Computed values

trigonal Ta3Co7MoAl (P3m1) | r2SCAN (remark: doubtful) | theoretical band gap 0.00 eV
tetragonal CoNi5Cu4 (P4/mmm), -2.4% uniaxial strain along [100], other dimensions held | CHGNet 0.3.0 (machine-learned potential) | energy relative to the unstrained cell 5.929 meV/atom | uniaxial stress, positive in tension -7.231 GPa
tetragonal MgWCo4Ga2 (P4/mmm) | AM05 | net magnetic moment 0.27 μB per atom
γ′-trinickel aluminide (Pm-3m) | PBEsol | elastic Debye temperature 528.0 K [experiment: Debye temperature 462 K (from elastic constants, from measured elastic constants)]
orthorhombic Sr2Ca2SiGe (Imma), -1.5% biaxial strain in the (001) plane | PBEsol | energy relative to the unstrained cell 2.374 meV/atom | mean in-plane stress, positive in tension -0.812 GPa
cubic Hf2Cu6C (Fm-3m) | PET-OMat-S (machine-learned potential) (remark: without LO-TO splitting) | highest zone-center phonon frequency 389 cm⁻¹
trigonal Ga2InPAs2 (P3m1), +3% biaxial strain in the (0001) plane, other dimensions held | PET-OMAD-S (machine-learned potential) | energy relative to the unstrained cell 19.01 meV/atom | mean in-plane stress, positive in tension 4.019 GPa
Zn3SeTe2 (C222), +1.5% biaxial strain in the (001) plane | GLLB-SC | theoretical band gap 0.43 eV